First-principles data

formula, space group, case, method, remark, result, measured
HfO6Pb2Ti, #123, -, PBE, doubtful, harmonic average of the effective mass of holes over crystal directions 0.458 m_e, -
TaMoSe3Te, -, "sheet, -2% biaxial strain in its plane", PET-OMat-S (machine-learned potential), -, energy relative to the unstrained structure 7.743 meV per atom; mean in-plane 2D stress (positive = tensile) -1.833 N/m, -
Mo3Pt, #221, -, EAM (force field), -, bulk modulus B 114 GPa, -
sodium manganese dioxide (NaMnO2), #2, (001) in-plane biaxial strain of -3%, PBEsol, -, volume per atom 10 Å^3/atom, unstrained NaMnO2 (C2/m): volume = 10.70 Å³/atom (diffraction)
sodium orthogermanate (Na4GeO4), #2, -, PBE0@PBE, -, calculated Eg (direct) 5.459 eV, -
CN3Nb2Ti2, #47, (100) in-plane biaxial strain of +1%, RPBE, "doubtful: the k-mesh, or the interpolation on it, may be too coarse", DOS within ~0.2 eV of EF 0.405 states/eV per atom, -
Se2TaTe2W, #156, (0001) in-plane biaxial strain of +2%, rev-vdW-DF2, -, lattice constant a 3.557 angstrom; lattice constant c 13.42 angstrom; density 8.782 g/cm3; ⟨dNN⟩ 2.658 angstrom; d_min(W–first shell) 2.591 angstrom; longest W–neighbour distance in the first coordination sphere 2.751 angstrom, -
Ba3MnO5, #140, -, r2SCAN, -, maximum local spin moment 2.650 μ_B, -